Crystal	Space group	Case	Theory	Remark	Volume [Å3/atom]	lab value
Hg3SeTe2	P-3m1, trigonal	-	GGA-PBEsol	-	25.7	-
burnt lime	-	at 6 GPa	PBE+D3(BJ)	-	13.1	CaO (Fm-3m) at ambient pressure: volume = 13.92 Å³/atom (298 K, diffraction)
Sc2InGaN4	Cmmm, orthorhombic	-	SevenNet-0 (machine-learned potential)	-	11.5	-
alpha-sodium ferrite	-	-	GGA-PBEsol	not the ground state	10.6	NaFeO2 (Pna21): volume = 13.60 Å³/atom (diffraction)
BST 50/50	Pm, monoclinic	at 2 GPa	GGA-PBE	-	12.6	-
Al4HfZrC5	R3m	-2% biaxial strain in the (0001) plane	PET-MAD-S 1.6 (machine-learned potential)	-	11.5	-
elemental iron	I-43m, cubic	-	r²SCAN	-	12.1	Fe (Im-3m): volume = 11.78 Å³/atom (diffraction)
trimagnesium dibismuthide	Pn-3m, cubic	-	GGA-PBEsol	-	30.9	-
HfZr2N3	C2/m, monoclinic	-	PET-OMAD-S (machine-learned potential)	-	11.6	-
MgZnO2	P3m1, trigonal	+3% biaxial strain in the (0001) plane	SevenNet-0 (machine-learned potential)	-	12.6	-
AlB3N4	C2/m, monoclinic	-0.5% biaxial strain in the (001) plane	rVV10	doubtful: the cell may not be fully relaxed	9.2	-
Chevrel-phase Mo6SnS8	-	+1.6% uniaxial strain along [0001]	GFN1-xTB (tight binding)	-	18.9	unstrained Mo6SnS8 (R-3): volume = 18.43 Å³/atom (diffraction)
CsYHgSe3	Cmcm, orthorhombic	+2% biaxial strain in the (001) plane	r²SCAN	-	33.1	unstrained CsYHgSe3 (Cmcm): volume = 30.65 Å³/atom (153 K, diffraction)
GaAlO3	R3c, rhombohedral	+2.4% biaxial strain in the (0001) plane	PET-OMat-S (machine-learned potential)	-	9.7	-
SrSnF4	P21, monoclinic	-	GGA-PBE	-	16.6	-
Cu2Ga2SSe3	P3m1, trigonal	-	PBE+D3(BJ)	-	20.5	-